DFT results

## InO$_3$Sc (space group R$\bar{3}$)
DFT-HSE06 results
BTE-calculated κ$_{latt}$ in the direction of easiest heat flow at 300 K (DFT-HSE06): 11.08 W m⁻¹ K⁻¹
κ$_L$ enhancement of the isotopically pure crystal over natural abundance at 300 K in HSE06: 0.06 %

## vanadium(IV) oxide(M1), temperature: 300
DFT-HSE06 results
remark: without scattering by spins
BTE-calculated κ$_{latt}$ in the direction of easiest heat flow at 300 K (DFT-HSE06): 7.07 W m⁻¹ K⁻¹
direction-averaged LTC in the isotopically pure limit at 300 K (phonon BTE at the HSE06 level): 6.24 W m⁻¹ K⁻¹
a-axis lattice thermal conductivity at 300 K (BTE, HSE06): 7.06 W m⁻¹ K⁻¹
HSE06 phonon thermal conductivity in the b direction at 300 K from Boltzmann transport theory: 5.78 W m⁻¹ K⁻¹
component of the lattice thermal conductivity tensor along c at 300 K (DFT-HSE06, BTE): 6.13 W m⁻¹ K⁻¹
experiment: thermal conductivity = 3.5 W/(m K) (polycrystal, 99% dense, 295 K, laser flash)